Calculated properties

PW91 predicts that CoNi4Si10 (Immm) (+3% uniaxial strain along [001]) has a cell volume per atom of 13.6 Å^3/atom.
MACE-MPA-0 (machine-learned potential) gives Cd2AsCl (P3m1) (remark: doubtful: it relaxed to a cell whose proportions differ from the given one's by over 8%) a cell volume per atom of 31.9 Å^3/atom.
GFN1-xTB (tight binding) gives CGeSi<sub>6</sub> (P3m1, No. 156) a cell volume per atom of 19.5 Å^3/atom.
SevenNet-0 (machine-learned potential) gives CeRu₂Si₂ (I4/mmm, #139) a cell volume per atom of 17.2 Å^3/atom. As measured, it has a volume of 17.15 Å³/atom (diffraction).